First-principles data

Task: estimate the DFT (r2SCAN) result for a neutral Zn monovacancy (site 1 of 2) in magnesium zinc telluride (MgZn2Te3) [Cmc21] (24 atoms/cell).
Answer: avg. 1NN radial relaxation around the defect (+ outward, − inward) -0.060 angstrom and largest displacement of a host atom 0.181 angstrom

Q: What does BEEF-vdW give for the (110) surface of Ta-Mn compound Ta3Mn [P4/mmm] (slab thickness = 4.4 Å)?
A: The work function Φ is 4.61 eV.

Task: estimate the r2SCAN+rVV10 result for WMoSe2Te2 [P-3m1].
Answer: a 3.412 angstrom and unit-cell parameter c 27.42 angstrom

Q: What does DFT (r2SCAN) give for a sheet of SnSe [P21/m] (1 layer) (remark: doubtful: the cells may differ in a second way, such as a distortion that only some of them made, so their differences needn't come from the stated change)?
A: The conduction band minimum below the vacuum level is 3.23 eV.
Experiment gives SnSe (orthorhombic (GeS-type, Pnma)) an electron affinity of 4.03 eV ((100) face, photoemission plus optical absorption).

Task: estimate the HISS result for the (110) surface of Mg4In2N [I41/amd] (7.7 Å film).
Answer: calculated E_g 0.00 eV

Task: estimate the DFT (r2SCAN) result for zirconium titanium nitride (ZrTi2N3) [P-3m1].
Answer: a 3.082 angstrom and unit-cell parameter c 15.09 angstrom

Task: estimate the hybrid DFT (HSE06) result for the W-Pt-Zn compound WPt6Zn [P4/mmm].
Answer: N(E) within ~0.4 eV of E_F 0.374 states/eV per atom

Task: estimate the hybrid DFT (HSE06) result for the (101) surface of Ba-Mg-Bi compound BaMg2Bi2 [I4/mmm] (slab thickness = 4.4 Å).
Answer: average nearest-neighbor distance 2.965 angstrom, film thickness t from the outermost nuclear positions 2.639 angstrom and shortest interatomic contact 2.833 angstrom

Q: What does DFT-PBEsol give for the (010) surface of Ga4P3Sb [Cm] (7.9 Å film)?
A: The VBM depth below vacuum is 5.11 eV.

Q: What does DFT (LDA) give for niobium vanadium oxide (Nb3VO10) [Pm] (remark: doubtful: it includes the strain energy of another functional's geometry)?
A: The E_form is -2.87 eV/atom.

Q: What does MN12-L give for Au substituting for Ni (site 2 of 4) in IrNi2CuAl4 [Pmm2] (25% Au)?
A: The N(E) within ~0.4 eV of E_F is 0.277 states/eV per atom.

Q: What does GAM give for a N atom occupying an O lattice site (next to 4 Lu) in lutetium iridium oxide (Lu2Ir2O7) [Fd-3m] (on 1 of 28 sublattice sites)?
A: The N(E) within ~0.4 eV of E_F is 0.502 states/eV per atom.